Calculated properties

r2SCAN+rVV10 gives sodalite-type Al₆Ca₄O₁₃ a calculated band gap of 4.44 eV.
HSE06 gives Cd₁₅MgO₁₆ (Im3̄m) a calculated band gap of 0.97 eV.
HSEsol predicts that BaAg2O2 (I41/amd) has a calculated band gap of 3.11 eV.
G0W0 with spin-orbit coupling predicts that Sr2YNbO6 (P21/c) has a calculated band gap of 5.41 eV. In the lab, it shows a band gap of 3.9 eV (powder, diffuse reflectance).